Compound & Symmetry & System & Functional & Remark & Result & experimental value \\
\hline
Al5O3N3 & Pmm2 & - & DD-RSH-CAM & - & calculated E$_g$ 6.84 eV & - \\
cubic Ba$_8$Ca$_3$HgSe$_4$O$_{24}$ & Pm$\bar{3}$m, cubic & - & DFT (r2SCAN) & - & bulk modulus 124 GPa & - \\
chalcopyrite copper aluminum telluride & - & - & a search for surface states (r2SCAN+rVV10) & may differ on a face or cut of like energy & calculated band gap at the surface 1.06 eV & - \\
monoclinic sodium calcium cobalt nitride (Na$_5$Ca$_7$Co$_4$N$_{12}$) & Pm, monoclinic & - & DFT (r2SCAN) & - & rigidity modulus 35 GPa; Young's modulus 90 GPa & - \\
TiRu3O8 & Immm & - & DFT (r2SCAN) & - & bulk modulus 255 GPa & - \\
rhombohedral cesium samarium sulfide (CsSmS$_2$) & R$\bar{3}$m, rhombohedral & - & DFT (r2SCAN) & - & volumetric mass density 4.73 g/cc & - \\
Na2LiSb & P63/mmc & - & HSE06 with spin-orbit coupling & - & calculated E$_g$ 1.17 eV & - \\
Cs2AgNdCl6 & Fm-3m & (221) surface & r2SCAN+rVV10 & - & specific surface energy 0.34 J/m2 & - \\
rhombohedral MgB$_2$N$_2$ & R$\bar{3}$m, rhombohedral & V$_{B}$[0] defect, B-rich conditions & r2SCAN+rVV10 & - & defect formation energy 1.97 eV & - \\
GaAlCl6 & P-31m & - & r2SCAN+rVV10 & - & mean atomic volume 22.6 Å³ per atom & - \\
RaMnO3 & P63/mmc & - & r2SCAN+U & - & ΔE$_f$ -2.49 eV per atom & - \\
kesterite-type copper zinc tin sulfide & - & - & hybrid DFT (HSE06) & - & calculated smallest direct gap 1.43 eV; bandgap calculated with spin–orbit coupling (SOC) 1.43 eV; volumetric mass density 4.51 g/cc; E$_{compound}$ − E$_{competing}$ phases -19 meV atom⁻¹ & density = 4.6 g/cm³ (kesterite, X-ray density from cell and atomic weights, approximate) \\
Si3O3(PO4)2 & P1 & - & hybrid DFT (HSE06) & - & calculated smallest direct gap 7.25 eV & - \\
triclinic ZrMo$_3$Co$_3$NiSi$_4$ & P1, triclinic & - & DFT (r2SCAN) & - & volumetric mass density 8.01 g/cc; E$_{compound}$ − E$_{competing}$ phases 58 meV atom⁻¹; atomization energy per atom 5.51 eV per atom; Fermi-level density of states 0.58 per eV per atom & - \\
tetragonal copper gallium aluminum sulfide (Cu$_2$GaAlS$_4$) & I$\bar{4}$, tetragonal & (101) surface & DFT (r2SCAN) & - & specific surface energy 0.57 J/m2 & - \\
tetragonal lithium calcium zirconium fluoride (Li$_2$CaZrF$_8$) & I$\bar{4}$m2, tetragonal & - & hybrid DFT (HSE06) & - & ΔE$_f$ -3.71 eV per atom & - \\
trigonal calcium lutetium hafnium nitride (CaLuHfN$_3$) & P3$_1$12, trigonal & - & DFT (r2SCAN) & - & ΔE$_f$ -1.85 eV per atom & - \\
rhombohedral CaLaAlGeO$_6$ & R3, rhombohedral & - & DFT (r2SCAN) & - & volumetric mass density 5.82 g/cc; E$_{compound}$ − E$_{competing}$ phases 46 meV atom⁻¹; atomization energy per atom 6.10 eV per atom & - \\
tetragonal magnesium zinc beryllium telluride (MgZn$_2$BeTe$_4$) & I$\bar{4}$, tetragonal & - & r2SCAN+rVV10 & - & volumetric mass density 5.03 g/cc; E$_{compound}$ − E$_{competing}$ phases 28 meV atom⁻¹; atomization energy per atom 3.00 eV per atom & - \\
rhombohedral strontium palladium fluoride (SrPdF$_6$) & R$\bar{3}$, rhombohedral & - & r2SCAN+rVV10 & - & rigidity modulus 9 GPa; Young's modulus 24 GPa & - \\
GeSiO4 & C2/c & - & hybrid DFT (HSE06) & - & calculated smallest direct gap 6.36 eV; volumetric mass density 3.68 g/cc; E$_{compound}$ − E$_{competing}$ phases 45 meV atom⁻¹ & - \\
monoclinic Ge$_3$Te$_2$O$_{12}$(101) & P2$_1$/c, monoclinic & - & DFT (r2SCAN) & - & specific surface energy 1.17 J/m2 & - \\
cubic silver molybdenum oxide (AgMoO$_3$) & Pm$\bar{3}$m, cubic & (211) surface & DFT (r2SCAN) & - & work function φ 4.47 eV & - \\
monoclinic copper oxide (Cu$_{13}$O$_7$) & C2/c, monoclinic & - & r2SCAN+U+rVV10 & - & volumetric mass density 6.19 g/cc; E$_{compound}$ − E$_{competing}$ phases 31 meV atom⁻¹; Fermi-level density of states 0.11 per eV per atom & - \\
LiBiMgO4 & P4122 & - & r2SCAN+rVV10 & - & ΔE$_f$ -1.83 eV per atom & - \\
B20-type manganese monogermanide & - & - & DFT (r2SCAN) & - & maximum on-site magnetic moment 3.19 μ_B; saturation magnetisation μ_0M_s 0.00 T; unsigned degree of spin polarisation at E$_F$ 0.00 %; energy advantage of parallel spin alignment over the best alternative arrangement -19 meV per magnetic atom & ordered moment = 1.83 μB (B20 cubic, for Mn, 10 K, neutron powder diffraction), saturation moment per atom = 0.95 μB (B20, in a saturating field, 5 K, approximate; field-induced technical saturation above about 13 T, helimagnet, magnetization curves) \\
monoclinic Ga$_3$O$_4$F(001) & C2/m, monoclinic & - & band alignment in G0W0 (on r2SCAN's bands) & - & G₀W₀ ionisation potential (IP) 11.68 eV; G0W0 electron affinity of the most stable surface 6.85 eV & - \\
8H-carborundum & P6$_3$mc, hexagonal & - & hybrid DFT (HSE06) & - & calculated smallest direct gap 3.86 eV; volumetric mass density 3.24 g/cc; E$_{compound}$ − E$_{competing}$ phases -276 meV atom⁻¹ & SiC (3C, F-43m): smallest direct gap = 6.0 eV (298 K); SiC (4H, P63mc): density = 3.21 g/cm³ \\
trigonal aluminum tantalum nitride (Al$_3$TaN$_4$) & P3m1, trigonal & (01$\bar{1}$2) surface & DFT (r2SCAN) & - & specific surface energy 2.13 J/m2 & - \\
orthorhombic tantalum molybdenum telluride (Ta$_5$MoTe$_4$) & Cmmm, orthorhombic & (010) surface & r2SCAN+rVV10 & - & specific surface energy 0.25 J/m2 & - \\
double perovskite Ba$_2$DySbO$_6$ & - & - & DFT (r2SCAN) & - & rigidity modulus 88 GPa; Young's modulus 220 GPa & - \\
orthorhombic Nb$_{11}$VSi$_{11}$B & Imm2, orthorhombic & - & DFT (r2SCAN) & the magnetic order is undecided & magnetization M 0.01 μB per atom & - \\